Simulation summary

Ge$_3$SiO$_8$ (space group No. 65), (001) plane strained biaxially by +1.5%
functional: PBE
volume: 9.5 Å³ per atom

SrTiO3 (space group R3m), +2.25% biaxial strain in the (11-20) plane
functional: LDA
volume: 11.9 Å³ per atom
lab value: unstrained SrTiO3 (Pm-3m): volume = 11.91 Å³/atom (diffraction)